{"compound": "Ge7Si", "space_group": "Amm2", "system": "neutral missing Ge atom (site 2 of 5), 32 atoms per supercell", "method": "PBEsol", "mean outward shift of the defect site's first shell of neighbours [Å]": -0.394, "largest shift of a host atom [Å]": 0.477}
{"compound": "HfZrVRe3", "space_group": "P6_3mc", "method": "SevenNet-l3i5 (machine-learned potential)", "volume [Å³/atom]": 17.3}
{"compound": "BeCdZnSe3", "space_group": "P3m1", "system": "(11-20) slab, 4.0 Å thick layer", "method": "PBEsol+D3(BJ)", "electron affinity [eV]": 3.55}
{"compound": "Zr2TiN3", "space_group": "P-3m1", "system": "Nb substituting for Ti, 1 of 4 replaced", "method": "PBEsol", "density of states within about 0.4 eV of the Fermi level [states/eV per atom]": 0.340}
{"compound": "Ga3AlP4", "space_group": "P-4m2", "system": "Si substituting for P (next to 4 Ga), 1 of 16 replaced", "method": "LDA", "remark": "doubtful", "net spin moment of the cell [μB]": 0.228, "largest spin moment on one atom [μB]": 0.033}
{"compound": "ε-Cu3Sn", "space_group": "Pmmn", "system": "(100) surface, 8.5 Å film", "method": "PBE", "remark": "doubtful: it includes the strain energy of another functional's geometry", "surface energy [J/m2]": 0.77}
{"compound": "LaNiZn", "space_group": "P-62m", "method": "PBE", "density of states within about 0.2 eV of the Fermi level [states/eV per atom]": 0.718}
{"compound": "Ga4Al2As5P", "space_group": "P1", "method": "r2SCAN", "mean distance from As to its 4 nearest neighbours [Å]": 2.452}
{"compound": "TiInO3", "space_group": "R3c", "method": "LAK", "density of states within about 0.4 eV of the Fermi level [states/eV per atom]": 0.418, "spin polarisation near the Fermi level [%]": 78.14, "largest spin moment on one atom [μB]": 0.659}
{"compound": "zirconium germanate", "space_group": "Cmmm", "system": "(010) slab, 6.7 Å thick layer", "method": "rigid-ion Morse (force field)", "surface energy [J/m2]": 2.03}
{"compound": "potassium tetrabromopalladate(II)", "space_group": "P4/mmm", "method": "revPBE", "calculated band gap [eV]": 1.21, "experiment": "optical gap = 1.82 eV (single crystal, 8 K, optical absorption)"}
{"compound": "CuPt-ordered InAlP2", "space_group": "R3m", "system": "(11-20) surface, 6.1 Å film", "method": "r2SCAN", "electron affinity [eV]": 4.77}
{"compound": "MoGe", "space_group": "P6/mmm", "system": "(10-10) slab, 6.2 Å thick layer", "method": "PBE", "work function [eV]": 4.31}
{"compound": "SiGe", "space_group": "P3m1", "system": "Ga substituting for Si (site 3 of 6), 1 of 18 replaced", "method": "LDA", "lattice constant a [Å]": 3.910, "lattice constant c [Å]": 19.06, "mean distance from the doped site to its 4 nearest neighbours [Å]": 2.400, "change in volume per atom [%]": 0.425}
{"compound": "InGa2Al2Sb5", "space_group": "R3m", "method": "r2SCAN", "mean electron effective mass [m_e]": 0.03}
{"compound": "AlIn3N4", "space_group": "P-43m", "method": "HSE06@PBE", "calculated band gap [eV]": 1.50}
{"compound": "LiYGa4", "space_group": "P-6m2", "system": "neutral missing Y atom, 36-atom cell, chemical potentials of the pure elements", "method": "PBE", "formation energy [eV]": 2.56}
{"compound": "Bi2Te2S", "system": "sheet", "method": "HSE06", "electron affinity [eV]": 4.36}
{"compound": "titanium dioxide", "space_group": "Fd-3m", "system": "Ga substituting for Ti, 1 of 8 replaced", "method": "PBE", "calculated widest gap near the Fermi level [eV]": 3.363, "calculated gap between filled and empty levels [eV]": 0.000, "experiment": "undoped TiO2 (phase not stated): band gap = 3.0 eV (bulk)"}
{"compound": "InAlN2", "space_group": "P3m1", "method": "PBEsol", "lattice constant a [Å]": 3.312, "lattice constant c [Å]": 16.30}
{"compound": "silver gallium sulfide", "system": "slab cut parallel to the (110) plane, ~8 Å thick, indexed on the ordered crystal's axes, outermost S replaced by Se", "method": "PBE", "electron affinity [eV]": 4.18}
{"compound": "6H-silicon carbide", "space_group": "P6_3mc", "system": "In substituting for Si (site 3 of 3), 1 of 24 replaced", "method": "PBE", "lattice constant a [Å]": 3.111, "lattice constant c [Å]": 15.33, "mean distance from the doped site to its 4 nearest neighbours [Å]": 2.133, "change in volume per atom [%]": 2.066}
{"compound": "Si6Ge5C", "space_group": "Cm", "system": "P substituting for Ge (site 1 of 3), doped with 6.67% phosphorus", "method": "r2SCAN", "lattice constant a [Å]": 6.489, "lattice constant b [Å]": 11.32, "lattice constant c [Å]": 6.479, "mean distance from the doped site to its 4 nearest neighbours [Å]": 2.310, "change in volume per atom [%]": -1.103}
{"compound": "CuAl7", "space_group": "P2/m", "system": "Pb substituting for Al (site 2 of 5), 1 of 28 replaced", "method": "PET-OMat-S (machine-learned potential)", "substitution energy [eV]": 1.59}
{"compound": "LaRhGe3", "space_group": "I4mm", "system": "(100) slab, 4.5 Å thick layer", "method": "MACE-MPA-0 (machine-learned potential)", "surface energy [J/m2]": 0.89}
{"compound": "Ga2AlAs3", "space_group": "P3m1", "system": "(11-20) slab, 4.0 Å thick layer", "method": "PBEsol", "mean distance to the nearest neighbour [Å]": 2.407, "distance between the film's outermost nuclei [Å]": 2.526, "shortest distance between two atoms [Å]": 2.403}
{"compound": "silicon phosphide", "system": "free-standing 2D crystal", "method": "LAK", "ionization energy [eV]": 6.21}
{"compound": "CdZnAl2Ga2O8", "space_group": "C2/m", "method": "r2SCAN", "remark": "doubtful: it includes the strain energy of another functional's geometry", "energy of mixing from CdZnGa4O8 and CdZnAl4O8 in the C2/m structure [meV/atom]": 1.868}
{"compound": "InGa4AlN6", "space_group": "Cm", "system": "(010) surface, 9.8 Å film", "method": "r2SCAN+D3(BJ)-ATM", "ionization energy [eV]": 6.23}
{"compound": "TaSnS2Se2", "space_group": "P3m1", "system": "Cl substituting for Se (next to 3 Ta), doped with 25% chlorine", "method": "rev-vdW-DF2", "density of states within about 0.4 eV of the Fermi level [states/eV per atom]": 0.375}
{"compound": "WMoS2Se2", "space_group": "Pm", "system": "free-standing 2D crystal, 2 monolayers", "method": "PBE+D3(BJ)", "cleavage energy [J/m2]": 0.57}
{"compound": "diaspore (HAlO2)", "space_group": "Pnma", "system": "(010) slab, 5.7 Å thick layer", "method": "HSE06@PBE", "ionization energy [eV]": 8.55}